Calculated properties

We ran r²SCAN on wurtzite InN in P63mc (+1.5% uniaxial strain along [1-100]) (remark: without LO-TO splitting) and found that its top optical phonon is 567 cm-1. As measured, InN (F-43m) has a highest zone-centre phonon of 457 cm⁻¹ (film, Raman scattering).
When GdGaO3 in C2/m is calculated with SevenNet-l3i5 (machine-learned potential), the bulk modulus is 132 GPa.